Calculated properties

According to PET-OMAD-S (machine-learned potential), stannite Cu₂ZnSiTe₄ (I4̄2m) has a volume of 26.2 Å³ per atom.
According to PET-MAD-S 1.6 (machine-learned potential), TeMoO₆ (P4/mmm) (P = 7.5 GPa) has a volume of 13.1 Å³ per atom.
According to PBEsol, WMoO₆ (P4/nmm) ((001) in-plane biaxial strain of -1.5%) has a volume of 13.8 Å³ per atom.
According to Stillinger-Weber (force field), CdZn₂Se₃ (P3m1) (under uniaxial strain of +1.5% in the [112̄0] direction) has a volume of 24.5 Å³ per atom.
According to PBEsol, In₂VPO₈ (Amm2) has a volume of 12.9 Å³ per atom.
At the PET-OMAD-S (machine-learned potential) level, Zr₄C₃N (Pm3̄m) shows a volume of 12.5 Å³ per atom.
At the SevenNet-l3i5 (machine-learned potential) level, Ni2GeSi (Pmc21) (-1.5% biaxial strain in the (001) plane) shows a volume of 12.7 Å³ per atom.
At the rev-vdW-DF2 level, CrCo₃Tl₂Se₄ (P4̄m2) (remark: doubtful) shows a volume of 20.2 Å³ per atom.
According to PBE+D3(BJ), Si₅C₃ (R3m) (P = 1 GPa) has a volume of 11.2 Å³ per atom.
According to GFN1-xTB (tight binding), Si₃C (R3m) (P = 5 GPa) (remark: doubtful: it relaxed to a cell whose proportions differ from the given one's by over 8%) has a volume of 15.6 Å³ per atom.
According to SevenNet-l3i5 (machine-learned potential), K5LiSe3 (P-62m) has a volume of 35.4 Å³ per atom.
According to PBEsol+D3, cubic GaAs has a volume of 22.9 Å³ per atom. As measured, it has a volume of 22.59 Å³/atom (diffraction).
According to PBE, Hf2CN (R-3m) (+3% biaxial strain in the (11-20) plane) has a volume of 12.7 Å³ per atom.
At the LDA level, Pb₃Si₃CGe₅ (P3m1) shows a volume of 23.3 Å³ per atom.
At the GFN1-xTB (tight binding) level, W₇Mo (P4̄m2) (under uniaxial strain of +1% in the [110] direction) shows a volume of 17.8 Å³ per atom.
At the PBEsol level, PtCuAl₂ (P2/m) shows a volume of 14.0 Å³ per atom.